According to PBEsol, wurtzite GaP has a lattice constant a of 3.832 Å and a lattice constant c of 6.318 Å. In the lab, GaP (P63mc) shows a = 3.842, c = 6.335 Å (nanostructure, synchrotron X-ray diffraction).
According to r2SCAN+D3(BJ), the (110) surface of AlN (F-43m) (7.8 Å film) has an ionization energy of 5.68 eV. Experimentally, AlN (P63mc) has an ionisation energy of 9.5 eV (air-exposed epitaxial film, unchanged after sputter and anneal, synchrotron ARUPS).
According to HSE06, scheelite-type LuVO4 (I41/a) has a calculated band gap of 4.06 eV. Experiment gives LuVO4 (I41/amd) a band gap of 3.79 eV (normal-incidence reflectance maximum).
At the PBEsol level, V_Ru^{0} (next to 4 Pt and 8 Ru) in Ru2Pt (R32) (24-atom cell, Pt-rich) shows a formation energy of 1.80 eV.
At the r2SCAN level, Co3Ni2Si10 (C2/m) shows a shortest distance between two atoms of 2.272 Å.
At the WC level, the (110) surface of CsCl-type LiHg (Pm-3m) (4.6 Å film) shows a density of states within about 0.2 eV of the Fermi level of 0.569 states/eV per atom.
At the MACE-MPA-0 (machine-learned potential) level, PdNiGeSi (Pmn2_1) shows a bulk modulus of 138 GPa.
According to LDA, Zr2NiP (P21/m) has a density of states within about 0.2 eV of the Fermi level of 0.746 states/eV per atom.
At the PBEsol level, MgZn2Si2GeP6 (Cm) shows an energy of mixing from Mg3Si2GeP6 and Zn3Si2GeP6 in the P31m structure of 4.869 meV/atom.
At the PBE level, InAl2AsBi2 (Cm) shows a volume of 31.6 Å³ per atom.
According to PBE, Cd2Zn2SeTe3 (Pmm2) has a hole mass (harmonic mean over directions) of 0.143 m_e, a shear modulus (Hill average) of 17.62 GPa and a Young's modulus (Hill average) of 46.30 GPa.
At the HSE06@PBE level, W_Mo in a sheet of MoS2 (1 in 12) shows an ionization energy of 6.11 eV.
At the PBE0@PBE level, the (10-10) surface of w-BN (P63mc) (6.6 Å film) shows a calculated band gap of 6.19 eV. When bulk BN (hexagonal, P63/mmc) is measured, the band gap is 6.0 eV.
At the PBEsol level, the (100) face of Ga2SeS (Pmn2_1) (9.3 Å film) shows an ionization energy of 5.30 eV.
According to PBE, the (100) surface of InGaN2 (Pmn21) (6.8 Å film) has a surface energy of 1.23 J/m².
At the LDA level, PbTe (Fm-3m) shows a calculated smallest direct gap of 0.570 eV. When PbTe (Fm-3m) is measured, the smallest direct gap is 0.32 eV (rocksalt, 300 K, direct).